Within TPSS, MgHf2O5 (magnesium hafnium oxide) (Cmcm) (remark: doubtful) is found to have an effective mass of electrons of 1.64 m_e.

InGaN2 (indium gallium nitride) (P3m1) was studied in GFN1-xTB (tight binding), where its V/N equals 15 Å³/atom.

GaBNAs (R3m) was studied in PET-MAD-S 1.6 (machine-learned potential), where its elastic tensor component C44 equals 71.32 GPa.

WMoO6 (tungsten molybdenum oxide) (P4cc) was studied in PBE0@PBE, where its calculated Eg^dir equals 3.124 eV.

Within HSE06@PBE, In2AlP3 (indium aluminum phosphide) (P3m1) is found to have a calculated energy gap of 2.0 eV.

Within SCAN, Al5P4As (I-4) (under uniaxial strain of +1.2% in the [001] direction) is found to have a calculated energy gap of 1.8 eV.

Ga5InN6 (gallium indium nitride) (P3m1) ((0001) biaxial strain, ε = +0.5%) was studied in r2SCAN+rVV10, where its effective mass of electrons equals 0.16 m_e.

When BaO (rock salt, Fm-3m) is measured, the density is 6.001 g/cm³ (296 K, X-ray density). BaO (P4/nmm) was studied in r2SCAN+D3(BJ), where its ρ equals 6.388 g cm⁻³, its mean NN distance equals 2.579 Å, its cell length a equals 4.650 Å, its c-axis lattice parameter equals 3.687 Å and its mean distance between the barium site and the 4 closest atoms equals 2.579 Å.

Al2CS (P3m1) was studied in PBE+D3(BJ), where its effective mass of electrons equals 0.38 m_e.

SnGe (tin germanide) (Fmmm) (+3.6% [100]/[010] shear strain) was studied in LDA, where its calculated energy gap equals 0.0 eV.

Experimentally, La2O3 (Ia-3) has a volume of 18.62 Å³/atom (diffraction). Within PBE, A-type La2O3 is found to have a V/N of 17 Å³/atom.

Experiment gives CdTe (cubic ZnS type, F-43m) a bulk modulus of 42 GPa (mean cation polyhedral modulus, equals crystal's by symmetry). wurtzite CdTe (P6_3mc) was studied in Stillinger-Weber (force field), where its bulk modulus equals 43 GPa.

Within PBE, CdZnSe2 (cadmium zinc selenide) (P-4m2) is found to have a ρ of 5.247 g cm⁻³, a mean NN distance of 2.546 Å, a cell length a of 4.200 Å, a c-axis lattice parameter of 6.022 Å and a minimum pair distance r_min around Cd sites of 2.668 Å.

A15 V3Co ((001) biaxial strain, ε = +1.6%) was studied in WC (remark: doubtful), where its DOS near EF (about ±0.2 eV) equals 0.784 states/eV per atom.

Within PBEsol, AlInGa2O6 (aluminum indium gallium oxide) (P-3m1) is found to have an elastic tensor component C13 of 125.5 GPa, an elastic tensor component C33 of 310.1 GPa, an elastic tensor component C44 of 99.29 GPa, a Poisson's ratio (Voigt–Reuss–Hill average) of 0.331, an aggregate compressional wave velocity VP of 7.134 km/s and a S-wave velocity of the polycrystalline material of 3.585 km/s.

Within PBE, Mg2Ir5CoB2 (magnesium iridium cobalt boride) (P4/mbm) is found to have a cell length a of 9.429 Å and a c-axis lattice parameter of 2.918 Å.

the Cu-In compound CuIn2 (P-3m1) (at 2 GPa) was studied in RPBE, where its V/N equals 21 Å³/atom.

Within PBEsol, ReMoO6 (rhenium molybdenum oxide) (P4/nmm) is found to have a formation enthalpy of -1.8 eV per atom.

In experiments on unstrained FeCl2 (R-3m), the saturation moment per atom is 1.467 μB (single crystal, in a saturating field, 4.2 K, saturation magnetisation above the metamagnetic transition). Within r2SCAN, FeCl2 (iron chloride) (C2/m) (fixed MnCl2 cell) is found to have a net magnetization of 0.0 μB per atom.

In experiments on ZnTe (P63mc), the volume is 27.59 Å³/atom (diffraction). Within PET-MAD-S 1.6+D3(BJ) (machine-learned potential), wurtzite ZnTe (P63mc) is found to have a V/N of 28 Å³/atom.

Within PBEsol, Hf4WC5 (hafnium tungsten carbide) (R-3m) ((0001) biaxial strain, ε = +1%) is found to have a DOS near EF (about ±0.2 eV) of 0.206 states/eV per atom, a strain-induced change in total energy of 4.116 meV/atom and an average in-plane normal stress (+ tensile, − compressive) of 5.438 GPa.

Within PBEsol, MnZn3SeTe3 (Amm2) is found to have a formation enthalpy of -0.3 eV per atom.

Within PBEsol, D03 Cu3Al is found to have a V/N of 12 Å³/atom.

WMoTe4 (P-3m1) (+1.6% biaxial strain in the (0001) plane) was studied in PBEsol, where its calculated energy gap equals 0.6 eV.